DFT results

Crystal; Space group; System; Theory; Remark; V/N [Å3/atom]; expt.
InScS2; R-3m; -; DFT-PBEsol; -; 21.6; -
Ag2In2STe3; C2; at 6 GPa; DFT-r2SCAN; -; 27.4; -
ZrCaSeO6; P312; +0.8% equibiaxial strain in (11-20); DFT-PBEsol; -; 13.0; -
Cr5Ge3; I4/mcm; -; SevenNet-l3i5 (machine-learned potential); -; 12.8; -
GaGeS3; P-31m; -; vdW-DF3-opt2; -; 20.6; -
FeSi-type RuGe; -; -; MS1; -; 14.1; -
NbSrF6; Fm-3m; uniaxially strained by -2.4% along [110]; DFT (LDA); -; 20.0; -
MoFeIrGe; F-43m; -; DFT-r2SCAN; not the ground state; 13.9; -
K3SeO4F; I4/mcm; -; DFT-r2SCAN; -; 16.8; -
Mo3TiSSe7; Cm; at a pressure of 1 GPa; rev-vdW-DF2; -; 19.9; -
zinc metaborate; I4/m; -; r2SCAN+D3(BJ); -; 9.3; -
Ba2GeSe4; P21/m; +3% equibiaxial strain in (100); PET-OMAD-S (machine-learned potential); -; 30.7; unstrained Ba2GeSe4 (P21/m): volume = 30.72 Å³/atom (diffraction)
YCuAlGa; Cmc21; -; DFT-PBEsol; -; 17.4; -
Y4In2O; P21/m; -2% biaxial strain in the (001) plane; DFT-PBEsol; -; 24.8; -
dipotassium peroxide; Cmce; uniaxially strained by +0.75% along [100]; DFT-HSE06; -; 19.3; unstrained KO (Cmce): volume = 19.10 Å³/atom (diffraction)
C6H7N3OS; P21/c; at 1 GPa; HSE06+D3; -; 9.8; C6H7N3OS (P21/c) at ambient pressure: volume = 10.95 Å³/atom (293 K, diffraction)